DFT results

Experiment gives NbS3 (P-1) a band gap of 1.0 eV (photoconduction edge). According to HSE06, NbS$_{3}$-I has a calculated widest DOS gap near the Fermi level E$_{F}$ of 1.092 eV and a calculated HOMO-LUMO energy gap ΔE$_{HL}$ of 1.092 eV. At the r²SCAN+rVV10 level, the (110) surface of TaMn2Ge (Fm-3m) (6.2 Å film) shows a vacuum work function of 4.49 eV. At the PBEsol level, the (001) surface of Ba2TaO4 (I4/mmm) (6.6 Å film) (remark: doubtful) shows a vacuum work function of 2.30 eV. At the r²SCAN+rVV10 level, Mg substituting for Ta in NiTa2O6 (P42/mnm) (1 in 8) (remark: doubtful: the run may have ended in a false, metastable or unconverged electronic or spin state) shows a M$_{tot}$ per cell of 7 μB and a maximum site-projected spin moment of 1.997 μB. According to HSE06, a (001)-oriented Zn$_{2}$YGe$_{2}$ surface (Cmcm, #63) (7.9 Å thick film) (remark: doubtful: it includes the strain energy of another functional's geometry) has a surface energy γ of 1.09 J m⁻². At the PBEsol level, a (001)-oriented aragonite CaCO$_{3}$ surface (11.9 Å thick film) shows a calculated min. direct gap of 4.148 eV. According to PET-MAD-S 1.6 (machine-learned potential), a neutral vanadium-on-Nb antisite defect in Ga$_{2}$V$_{2}$Nb (P4/mbm, #127) (30-atom cell, chemical potentials of the pure elements) has an E$_{form}$ of 0.42 eV. According to HSE06@PBE, Zn$_{5}$CdTe$_{6}$ (Cm, #8) has a calculated bandgap energy of 1.88 eV.